Computed values

PBEsol run on AgAu₆Al₅ (P3m1) finished: density of states within about 0.4 eV of the Fermi energy = 0.319 states/eV per atom
SCAN run on Hf₄ZrNbN₆ (P3m1), biaxial ε∥ = -3%, (0001) plane finished: density of states within about 0.4 eV of the Fermi energy = 0.291 states/eV per atom
PBE run on rhombohedral Sb (R3̄m), initial structure: R3̄m (remark: doubtful) finished: density of states within about 0.4 eV of the Fermi energy = 0.203 states/eV per atom
PBE run on MoReS2Te2 (Imm2) finished: density of states within about 0.4 eV of the Fermi energy = 0.397 states/eV per atom
PBEsol run on TiCrAlC (P3m1), P3m1 ordering, 33% unlike pairs finished: density of states within about 0.4 eV of the Fermi energy = 0.616 states/eV per atom, energy per atom referenced to the P63mc atomic arrangement = 10.27 meV per atom
WC run on TiCo2 (P63/mmc) finished: density of states within about 0.4 eV of the Fermi energy = 1.388 states/eV per atom, spin polarization near the Fermi level = -8.00 %, highest spin moment of any atom = 0.463 Bohr magnetons
LDA run on Fe₃Co₄PtPd₄ (Pmm2) finished: density of states within about 0.4 eV of the Fermi energy = 0.945 states/eV per atom, spin polarization near the Fermi level = -41.30 %, highest spin moment of any atom = 2.852 Bohr magnetons
PBEsol run on Mg2Cu (Fddd), +1% uniaxial strain along [010] finished: density of states within about 0.4 eV of the Fermi energy = 0.340 states/eV per atom, strain energy Es = 0.426 meV per atom, uniaxial tensile stress (negative in compression) = 0.851 GPa
PBEsol run on In₂GaBi₃ (C222) finished: density of states within about 0.4 eV of the Fermi energy = 0.370 states/eV per atom
r²SCAN+D3(BJ) run on Nb₂W₂SSe₇ (P3m1), under an applied pressure of 2 GPa finished: density of states within about 0.4 eV of the Fermi energy = 0.359 states/eV per atom
PBEsol run on Ba₂Cu₃O₄Cl₂ (I4/mmm) finished: density of states within about 0.4 eV of the Fermi energy = 0.284 states/eV per atom
r²SCAN+rVV10 run on Li₇Sn₂ (Cmmm), under uniaxial strain of +0.5% in the [010] direction finished: density of states within about 0.4 eV of the Fermi energy = 0.145 states/eV per atom, strain energy Es = 0.065 meV per atom, uniaxial tensile stress (negative in compression) = 0.282 GPa
PBEsol run on WMo6C7 (P-6m2) finished: density of states within about 0.4 eV of the Fermi energy = 0.214 states/eV per atom
r2SCAN run on LaMnSi (P4/nmm), opposite spins on successive (100) layers finished: density of states within about 0.4 eV of the Fermi energy = 0.559 states/eV per atom, highest spin moment of any atom = 3.329 Bohr magnetons; vs measured: LaMnSi (P4/nmm): ordered moment 3.27 μB (powder, for Mn, 1.4 K, neutron diffraction)
r2SCAN run on Ta5Ge3 (I4/mcm) finished: density of states within about 0.4 eV of the Fermi energy = 0.349 states/eV per atom
PBEsol run on cubic PdSe₂, biaxial ε∥ = +1.5%, (110) plane finished: density of states within about 0.4 eV of the Fermi energy = 0.580 states/eV per atom, strain energy Es = 3.306 meV per atom, ⟨σ∥⟩ (tension positive) = 1.744 GPa
LAK run on Hf4AgZnAl6 (C2/m) finished: density of states within about 0.4 eV of the Fermi energy = 0.491 states/eV per atom
LDA run on Ge₃Ta₅C₅Sn₃ (P3m1) finished: density of states within about 0.4 eV of the Fermi energy = 0.555 states/eV per atom
LDA run on VO (I4/mmm), shear strain of +5.4% between the [110] and [001] directions finished: density of states within about 0.4 eV of the Fermi energy = 0.794 states/eV per atom, highest spin moment of any atom = 1.396 Bohr magnetons, strain energy Es = -4.853 meV per atom, τ = -3.235 GPa
PBE run on NiSnSe (P2₁3), biaxial ε∥ = -2%, (111) plane finished: density of states within about 0.4 eV of the Fermi energy = 0.352 states/eV per atom, strain energy Es = 7.697 meV per atom, ⟨σ∥⟩ (tension positive) = -3.308 GPa
optB88-vdW run on NbTi₂MoS₈ (P6̄m2), +1.6% strain along the [112̄0] axis, no transverse cell relaxation finished: density of states within about 0.4 eV of the Fermi energy = 0.390 states/eV per atom
LDA run on Ga₃B₃N₄As₂ (P3m1) finished: density of states within about 0.4 eV of the Fermi energy = 0.268 states/eV per atom
PBE run on ScCuMn₂S₄ (P4/mmm) finished: density of states within about 0.4 eV of the Fermi energy = 0.540 states/eV per atom, spin polarization near the Fermi level = 26.52 %, highest spin moment of any atom = 1.295 Bohr magnetons
r²SCAN+D3(BJ) run on Ta₂WMoS₈ (Pmm2), biaxial ε∥ = -3%, (010) plane finished: density of states within about 0.4 eV of the Fermi energy = 0.403 states/eV per atom, strain energy Es = 31.91 meV per atom, ⟨σ∥⟩ (tension positive) = -9.220 GPa
r2SCAN run on NbSiCSn (Cm), lattice parameters set to GeSiCSn values finished: density of states within about 0.4 eV of the Fermi energy = 0.409 states/eV per atom
PBE+D3(BJ) run on Ti₄S₃Se₃Te₂ (Pm) (remark: doubtful) finished: density of states within about 0.4 eV of the Fermi energy = 0.605 states/eV per atom
r2SCAN run on Ca₃ZnCu₂O₆ (P2/m), lattice parameters set to Ca₃CdCu₂O₆ values finished: density of states within about 0.4 eV of the Fermi energy = 0.149 states/eV per atom
r2SCAN run on PdPt₅GeSi₅ (Pm) finished: density of states within about 0.4 eV of the Fermi energy = 0.182 states/eV per atom
SCAN run on Zr₃TiZn₈ (R3m) finished: density of states within about 0.4 eV of the Fermi energy = 0.966 states/eV per atom
LDA run on MoB2 (P63/mmc) finished: density of states within about 0.4 eV of the Fermi energy = 0.291 states/eV per atom
PW91 run on Co₃NiSi₈ (Cmmm), under an applied pressure of 16 GPa finished: density of states within about 0.4 eV of the Fermi energy = 0.253 states/eV per atom
PBEsol run on V₃MoNi₈ (C2/m), shear strain of +1.2% between the [001] and [010] directions finished: density of states within about 0.4 eV of the Fermi energy = 0.805 states/eV per atom, strain energy Es = 0.733 meV per atom, τ = 1.762 GPa